Computed values

formula & space group & case & theory & remark & theoretical smallest direct gap [eV] & measured \\
\hline
wurtzite MgTe & P63mc & +2.4% biaxial strain in the (0001) plane & DFT (PBE) & - & 2.125 & unstrained MgTe (β, wurtzite, P63mc): band gap 3.49 eV (direct) \\
trigonal magnesium mercury zinc telluride MgHgZnTe$_3$ & P3m1, No. 156 & -4.5% equibiaxial strain in (0001) & GW (G0W0@PBE) & - & 0.792 & - \\
TiO2 & P3221 & - & DFT (r2SCAN) & - & 3.963 & TiO2 (anatase, I41/amd): smallest direct gap 3.5 eV \\
MgCd2ZnTe4 & I-4 & - & revPBE & - & 1.216 & - \\
monoclinic manganese phosphorus trisulfide & C2/m, No. 12 & ε$_{biax}$ = +2% in the (001) plane, all other strains zero & DFT (r2SCAN) & - & 1.872 & unstrained MnPS3 (monoclinic, C2/m): optical gap 3.0 eV \\
orthorhombic calcium zirconium tin oxide Ca$_2$ZrSnO$_6$ & Amm2, No. 38 & using the Ca$_2$TiSnO$_6$ cell parameters & LAK & - & 4.091 & - \\
monoclinic gold scandium iodide AuScI$_4$ & C2/m, No. 12 & - & PBE0 & - & 1.934 & - \\
trigonal cadmium zinc oxide CdZn$_2$O$_3$ & P3m1, No. 156 & - & WC & doubtful: the gap is so narrow that the bands may be crossed or inverted & 0.023 & - \\
monoclinic lanthanum yttrium oxide La$_4$Y$_2$O$_9$ & C2/m, No. 12 & ε$_{biax}$ = -2.25% in the (001) plane, all other strains zero & DFT (PBEsol) & - & 3.891 & - \\
orthorhombic Br1 Cs1 Ge1 I2 & Pmmm, No. 47 & uniaxially strained by -2% along [100] & DFT (PBE) & - & 1.848 & - \\
monoclinic Cd1 Li2 O4 Si1 & C2/m, No. 12 & -1.2% equibiaxial strain in (001) & DFT (PBEsol) & - & 2.630 & - \\
trigonal Mo1 Se2 Te2 W1 & P3m1, No. 156 & +0.75% equibiaxial strain in (0001) & PBE0 & - & 2.329 & - \\
rhombohedral Hg1 Se1 Te1 Zn1 & R3m, No. 160 & - & B3LYP & - & 0.373 & - \\
cubic aluminum fluoride & Pm-3m, No. 221 & ε$_{biax}$ = +1.5% in the (111) plane, all other strains zero & HSE06@PBE & - & 10.46 & unstrained AlF3 (R-3c): band gap 11.0 eV (approximate value) \\
Sc2 Se1 Te2 & - & ultrathin sheet, uniaxial strain of -2.4% in the sheet plane, transverse to the shortest primitive vector & hybrid DFT (HSE06) & - & 1.755 & - \\
rhombohedral In2 S1 Se1 & R3m, No. 160 & - & GW (G0W0@PBE) & - & 1.196 & - \\
tetragonal barium strontium fluoride BaSrF$_4$ & P4/mmm, No. 123 & +2% equibiaxial strain in (100) & hybrid DFT (HSE06) & - & 8.460 & - \\
trigonal magnesium cadmium zinc oxide MgCdZn$_2$O$_4$ & P3m1, No. 156 & +2% equibiaxial strain in (11-20) & revPBE & - & 0.609 & - \\
Sb2STe2 & R3m & at 3 GPa & HSEsol & doubtful: the step to a band edge, which was taken from another method's bands, may not hold here & 0.375 & - \\
KSbS2 & C2/c & +3.38% shear strain between [001] and [010] & HSE06@PBE & - & 2.335 & unstrained KSbS2 (C2/c): band gap 1.67 eV (polycrystal, 300 K, database entry flagged as not calculated) \\
hexagonal silica & P6$_2$22, No. 180 & +1.2% equibiaxial strain in (10-10) & DFT (PBEsol) & - & 5.555 & unstrained SiO2 (P42/mnm): optical gap 8.75 eV (single crystal, 290 K, optical absorption threshold) \\
tetragonal LaVO4 & I41/amd & - & hybrid DFT (HSE06) & - & 4.534 & - \\
monoclinic zirconium titanate & Cm, No. 8 & ε$_{biax}$ = +3% in the (001) plane, all other strains zero & DFT (PBEsol) & - & 2.581 & unstrained ZrTiO4 (alloy, Pbcn): band gap 3.65 eV (diffuse reflectance at room temperature) \\
tetragonal magnesium cadmium oxide Mg$_4$CdO$_5$ & I4/m, No. 87 & - & HSEsol & - & 4.517 & - \\